We ran PET-MAD-S 1.6 (machine-learned potential) on orthorhombic Li6TePo2 (Immm) and found that its ΘD (elastic) is 220.5 K. We ran HSE06 on trigonal WTaSe2Te2 (P3m1) ((0001) plane strained biaxially by -0.5%) and found that its electronic DOS in a window of about ±0.2 eV centered on the Fermi energy is 0.380 states/eV per atom. When cubic Ba2P (Fm-3m) is calculated with r²SCAN, the electronic DOS in a window of about ±0.2 eV centered on the Fermi energy is 0.613 states/eV per atom, the Fermi-surface average of vF is 3.972 10⁵ m/s, the direction-averaged Drude plasma frequency is 2.699 eV and the orientation-averaged ρλ product is 30.35 10⁻¹⁶ Ω m². When tetragonal AgTi2ZrN (P4/mmm) is calculated with HSE06, the lowest optical phonon frequency at Γ (imaginary shown as negative) is 119.4 cm⁻¹. We ran r2SCAN-L on ScSnN (P-6m2) and found that its volume per atom is 17 Å³ per atom. We ran r²SCAN on monoclinic BiLaNa2S4 (P2/m) and found that its lowest optical phonon frequency at Γ (imaginary shown as negative) is 39.86 cm⁻¹, its average electronic part of the relative permittivity is 5.969 and its static refractive index n(0) averaged over directions is 2.443. We ran PBEsol on orthorhombic Li2O (Pnma) ((001) plane strained biaxially by -1.2%) and found that its computed VBM–CBM gap is 5.8 eV. Measurements on unstrained Li2O (Fm-3m) find a band gap of 8.0 eV. We ran GW (G0W0 from HSE06) on monoclinic Al3GaN2P2 (Pm) (+4.5% uniaxial deformation along [001]) and found that its computed VBM–CBM gap is 1.8 eV. We ran r²SCAN on tetragonal ZrSr4Ba2O8 (I4/mmm) and found that its crystallographic density Dx is 5.005 g cm⁻³, its mean distance to the closest neighbouring atom is 2.386 Å, its cell length a is 7.334 Å, its cell parameter along the c axis is 10.42 Å, its average bond length from Sr to its 6 closest atoms is 2.621 Å and its average bond length from Ba to its 6 closest atoms is 2.624 Å. When tetragonal PoGa2S4 (I4/m) ((001) in-plane biaxial strain of +3.6%, no out-of-plane cell relaxation) is calculated with HSE06, the computed VBM–CBM gap is 2.6 eV. When orthorhombic Zn2Ru3Si (Cmmm) (in the unit cell of Ru3Al2Si) is calculated with r2SCAN+rVV10, the computed VBM–CBM gap is 0.0 eV. When MnIrO3 (R-3) is calculated with PBEsol (remark: not the ground state), the volume per atom is 10 Å³ per atom.